Calculated properties

Within r2SCAN, Zr3Rh4Ge4 (Immm) is found to have a V/N of 16.5 A^3/atom.

Within PBE, CaLa2As2I2 (R-3m, #166) is found to have a V/N of 36.9 A^3/atom.

Within r2SCAN+U, BaCl2 (Fm-3m) is found to have a V/N of 32.0 A^3/atom. As measured, BaCl2 (Pnma) has a volume of 29.24 Å³/atom (diffraction).

the scandium titanium chromium carbide Sc2TiCrC4 (Immm, #71) (no spin) was studied in r2SCAN, where its V/N equals 10.7 A^3/atom.

zinc-blende strontium oxide was studied in r2SCAN, where its V/N equals 21.8 A^3/atom. In the lab, SrO (Fm-3m) shows a volume of 17.18 Å³/atom (diffraction).

Within HSEsol, the cesium lead tin iodide Cs2PbSnI6 (Fm-3m, #225) is found to have a V/N of 48.0 A^3/atom.

Within r2SCAN+rVV10, the cesium manganese chloride Cs3MnCl5 (I4/mcm, #140) is found to have a V/N of 33.6 A^3/atom.

rutile manganese(II) fluoride (P42/mnm, #136) was studied in r2SCAN, where its V/N equals 13.0 A^3/atom. In experiments on it, the volume is 13.10 Å³/atom (diffraction).